Simulation summary

## TaHfSe4 (P-6m2)
PBE+D3(BJ) results
bulk elastic modulus: 46 GPa

## wurtzite BN, -1.5% strain applied along the [0001] axis
DFT-LDA results
remark: without LO-TO splitting
highest Γ-point phonon frequency: 1147 1/cm
experimental value: unstrained BN (hexagonal, P63/mmc): highest zone-centre phonon = 1370 cm⁻¹ (Lorentz oscillator parameters from literature infrared data)

## Ti2SiGe (Pmmm)
GGA-PBEsol results
remark: doubtful: it includes the strain energy of another functional's geometry
ΔEf: -0.6 eV per atom

## Mg2GeSiO6 (Cc), (010) biaxial strain, ε = +2.4%
r2SCAN meta-GGA results
calculated bandgap: 4.0 eV

## hexagonal LiO
PET-MAD-S 1.6 (machine-learned potential) results
V/N: 8 Å³ per atom
experimental value: volume = 8.37 Å³/atom (diffraction)

## Mg3Zn2Cd3Se8 (Pm), at the lattice parameters of Mg3Zn2Cd3S8
r2SCAN meta-GGA results
avg. NN distance rNN: 2.473 angstrom
mean distance between the selenium site and the 4 closest atoms: 2.593 angstrom

## CeLaSb2Te2 (P4mm), -1.5% strain applied along the [100] axis
PBE+D3 results
remark: doubtful
density of states within about 0.2 eV of the Fermi energy: 1.043 states/eV per atom
spin polarization near the Fermi level: 73.48 %

## GeSSe (I212121)
MACE-MPA-0 (machine-learned potential) results
bulk elastic modulus: 21 GPa

## MnI2, sheet
GGA-PBE results
largest atomic spin magnetic moment: 4.377 μ_B

## ScTaFe4 (P-6m2), magnetic ordering: ferromagnetic
GGA-PBEsol results
ΔEf: -0.2 eV per atom

## Sn2Si3CGe4 (R3m), at 2 GPa
vdW-DF results
V/N: 23 Å³ per atom

## RbInNi2F10 (Pmma)
PBE+U results
largest atomic spin magnetic moment: 2.280 μ_B

## ordered BaS0.5Te0.5 (R-3m), (0001) biaxial strain, ε = -0.75%
PET-OMAD-S+D3(BJ) (machine-learned potential) results
V/N: 35 Å³ per atom

## Cd4MnS5 (R3m), -3% biaxial (0001) strain at constant perpendicular cell length
DFT-LDA results
avg. NN distance rNN: 2.401 angstrom
minimum first-shell coordination distance d_min of S: 2.289 angstrom

## ZrSSe, sheet, on the lattice of SnSSe
r²SCAN+rVV10 results
calculated bandgap: 1.2 eV

## Hf2V2N3 (R3m)
GGA-PBEsol results
ρ: 10.72 g cm⁻³
avg. NN distance rNN: 2.100 angstrom
a-axis length: 3.048 angstrom
lattice parameter c: 28.93 angstrom
d_avg (V site to first-shell neighbours): 2.057 angstrom